Calculated properties

With DFT (r2SCAN), we obtain for TiV2N3 in Immm a highest magnetic moment on any atom of 1.30 μB, a magnetisation μ0M of 0.00 T, a magnitude of the spin polarization at the Fermi level of 0.00 % and a lowest energy among non-FM spin configurations, referenced to FM of -200 meV per magnetic atom.
Calculations on Cu4O3 in I41/amd with r2SCAN+U yield a highest magnetic moment on any atom of 0.64 μB, a magnetisation μ0M of 0.00 T and a lowest energy among non-FM spin configurations, referenced to FM of -18 meV per magnetic atom. Experiment gives it an ordered moment of 0.46 μB (single crystal, for Cu, single-crystal neutron diffraction).
With r2SCAN+U+rVV10, we obtain for Mn3H4As2O8 in P-3 (remark: the magnetic order is undecided) a highest magnetic moment on any atom of 4.30 μB, a magnetisation μ0M of 0.29 T and a lowest energy among non-FM spin configurations, referenced to FM of -7 meV per magnetic atom.
With DFT (r2SCAN), we obtain for Mn5Ga3 in Cmmm a highest magnetic moment on any atom of 3.54 μB, a magnetisation μ0M of 0.00 T, a magnitude of the spin polarization at the Fermi level of 0.00 % and a lowest energy among non-FM spin configurations, referenced to FM of -62 meV per magnetic atom.
With DFT (r2SCAN), we obtain for TiWMnCo3Ge3 in Pmn2_1 (remark: the magnetic order is undecided) a highest magnetic moment on any atom of 3.19 μB, a magnetisation μ0M of 0.18 T, a magnitude of the spin polarization at the Fermi level of 37 % and a lowest energy among non-FM spin configurations, referenced to FM of 0.0 meV per magnetic atom.
Calculations on CdNi4O5 in P4/nmm with r2SCAN+U yield a highest magnetic moment on any atom of 1.66 μB, a magnetisation μ0M of 0.00 T and a lowest energy among non-FM spin configurations, referenced to FM of -89 meV per magnetic atom.
With DFT (r2SCAN), we obtain for Fe5Si3 in Cmmm a highest magnetic moment on any atom of 2.87 μB, a magnetisation μ0M of 0.00 T, a magnitude of the spin polarization at the Fermi level of 0.00 % and a lowest energy among non-FM spin configurations, referenced to FM of -5.7 meV per magnetic atom. Experimentally, Fe5Si3 (Mn5Si3 type, P63/mcm) has an ordered moment of 1.55 μB (for Fe, other of two inequivalent Fe sites). Experimentally, Fe5Si3 (P63/mcm) has a saturation magnetisation of 0.75 T.
Calculations on Li3Ca3Pr3Mg17Zn3 in R3m with DFT (r2SCAN) (remark: 4f moments left out; the magnetic order is undecided) yield a highest magnetic moment on any atom of 0.06 μB, a magnetisation μ0M of 0.01 T, a magnitude of the spin polarization at the Fermi level of 3 % and a lowest energy among non-FM spin configurations, referenced to FM of 0.0 meV per magnetic atom.
With r2SCAN+rVV10, we obtain for HoNb4Se8 in P63/mmc (remark: 4f moments left out; the magnetic order is undecided) a highest magnetic moment on any atom of 0.09 μB, a magnetisation μ0M of 0.02 T, a magnitude of the spin polarization at the Fermi level of 21 % and a lowest energy among non-FM spin configurations, referenced to FM of 2 meV per magnetic atom.
With DFT (r2SCAN), we obtain for LaSi in Cmcm (remark: the magnetic order is undecided) a highest magnetic moment on any atom of 0.07 μB, a magnetisation μ0M of 0.03 T and a magnitude of the spin polarization at the Fermi level of 0.00 %.
With DFT (r2SCAN), we obtain for SrTa4Ru5 in P4/mmm (remark: the magnetic order is undecided) a highest magnetic moment on any atom of 0.46 μB, a magnetisation μ0M of 0.11 T, a magnitude of the spin polarization at the Fermi level of 25 % and a lowest energy among non-FM spin configurations, referenced to FM of 1 meV per magnetic atom.
Calculations on Ba2Pa2Hf2SbN6 in I4/mmm with r2SCAN+rVV10 (remark: the magnetic order is undecided) yield a highest magnetic moment on any atom of 0.32 μB, a magnetisation μ0M of 0.05 T, a magnitude of the spin polarization at the Fermi level of 100 % and a lowest energy among non-FM spin configurations, referenced to FM of -0.9 meV per magnetic atom.
Calculations on CsGdF4 in Pmma with DFT (r2SCAN) (remark: the magnetic order is undecided) yield a highest magnetic moment on any atom of 6.84 μB, a magnetisation μ0M of 0.69 T and a lowest energy among non-FM spin configurations, referenced to FM of 0.0 meV per magnetic atom.
Calculations on SmYV2O6 in P2_1/m with DFT (r2SCAN) (remark: 4f moments left out) yield a highest magnetic moment on any atom of 1.49 μB, a magnetisation μ0M of 0.00 T and a lowest energy among non-FM spin configurations, referenced to FM of -21 meV per magnetic atom.
Calculations on Ca3Cu12NiO16 in Fmm2 with hybrid DFT (HSE06) yield a highest magnetic moment on any atom of 0.68 μB, a magnetisation μ0M of 0.00 T and a lowest energy among non-FM spin configurations, referenced to FM of -43 meV per magnetic atom.
With DFT (r2SCAN), we obtain for FeCo3Ga2 in P4/mmm a highest magnetic moment on any atom of 3.07 μB, a magnetisation μ0M of 0.87 T, a magnitude of the spin polarization at the Fermi level of 14 % and a lowest energy among non-FM spin configurations, referenced to FM of 18 meV per magnetic atom.